Computed values

C3Si in P3m1 by PBEsol → calculated VBM–CBM gap 0.99 eV
L12 NiFe3 by PBE → calculated VBM–CBM gap 0.00 eV
Sn8STe7 in No. 47 by optB88-vdW → calculated VBM–CBM gap 0.00 eV
Se in No. 152, under +3% shear between [11-20] and [1-100] by PBE+D3(BJ) → calculated VBM–CBM gap 0.43 eV [experiment: unstrained Se (P3121): band gap 1.85 eV]
matlockite (PbFCl) in P4/nmm by PBE → calculated VBM–CBM gap 3.49 eV [experiment: band gap 5.2 eV (single crystal, reflection spectroscopy)]
NbGaC2 in No. 186 by revPBE → calculated VBM–CBM gap 0.36 eV
Ge5Si3 in No. 156 by HSE06 → calculated VBM–CBM gap 0.85 eV
TiTa2C3 in No. 71, (010) in-plane biaxial strain of -1.5% by revPBE → calculated VBM–CBM gap 0.00 eV
Pb2SSe in No. 99 by rVV10 → calculated VBM–CBM gap 0.35 eV [experiment: PbS0.5Se0.5 (alloy, Fm-3m): band gap 0.33 eV (300 K)]
TiZr2HfO8 in No. 8 by PBEsol → calculated VBM–CBM gap 2.89 eV
Ca2NCl in No. 164 by GW (G0W0 from PBE) → calculated VBM–CBM gap 3.26 eV
BaSiO3 in No. 38 by GW (G0W0 from PBEsol) → calculated VBM–CBM gap 5.28 eV
GaIn2ScO6 in No. 146, (0001) in-plane biaxial strain of -1.5% by PBE → calculated VBM–CBM gap 2.37 eV
Cd2AsI in R3m by PBE+D3 → calculated VBM–CBM gap 0.00 eV
PtReS4 in P2/m, on the lattice of PtReSe4 by r2SCAN → calculated VBM–CBM gap 0.00 eV
Al2GaYN4 in No. 12 by r2SCAN → calculated VBM–CBM gap 2.33 eV